Formula  Symmetry  Case  measured  Functional  Remark  Result
SnPbO₂Te  I4mm  keeping the PbSnO₂Se lattice  -  LDA  -  density of states within about 0.2 eV of the Fermi energy 0.345 states/eV per atom
zinc blende AlAs  -  -  volume 22.67 Å³/atom (diffraction)  PET-OMAD-S (machine-learned potential)  -  V/N 22.9 Å³ per atom
RbKBrI  P4/mmm  -  -  PBE0  -  theoretical energy band gap 5.72 eV
W2Se3S  Cm  -  -  rev-vdW-DF2  -  theoretical minimum direct band gap 1.373 eV
Sn₃SSe₅  -  two-dimensional structure, +2% in-plane biaxial strain  -  r²SCAN  doubtful  effective mass of electrons 0.35 m_0
Al₆N₃PAs₂  Cm  ε = -4.5% along [001], all other strain components zero  -  GGA-PBEsol  -  strain-induced change in total energy 17.65 meV per atom; stress along the uniaxial loading direction (positive for tension) -8.309 GPa
TaInPb₂O₆  Pmm2  -  -  rev-vdW-DF2  -  theoretical minimum direct band gap 2.712 eV
SnGe  P2/c  -  -  GGA-PBE  -  V/N 23.9 Å³ per atom
Ge₅Si₉  Cm  -  -  GFN1-xTB (tight binding)  -  hole effective mass m_h* harmonically averaged over directions 0.236 m_0; Hill-averaged shear modulus G_H 41.57 GPa; VRH-averaged elastic modulus E 106.2 GPa; ν_VRH 0.277; Vickers hardness (empirical model) 6.277 GPa
ZrHfSi₂O₈  I-4m2  -  -  r²SCAN  -  theoretical energy band gap 5.40 eV
B1 ErSb  -  +1% equibiaxial strain in (111)  -  LDA  -  magnetic moment per atom 1.32 μB per atom
AgCoSr₂  P4/mmm  -  -  PET-OMat-S (machine-learned potential)  -  V/N 27.3 Å³ per atom